B20 RuSi(001) slab, 4.7 Å thick layer
functional: PBEsol
computed band gap: 0.00 eV
measured: bulk RuSi (P213): band gap = 0.26 eV (electrical transport)

β-quartz GeO2 (P6222)
functional: r²SCAN+D3(BJ)
computed band gap: 3.90 eV
measured: GeO2 (rutile, P42/mnm): band gap = 4.68 eV

CaF2-type NiSi2, Co_Ni center, site fraction 1/8
functional: PET-OMat-S (machine-learned potential)
substitution energy: -0.61 eV

Na2H6SnO6 (R-3), two-dimensional crystal, 2L
functional: r²SCAN+D3(BJ)
IP: 6.10 eV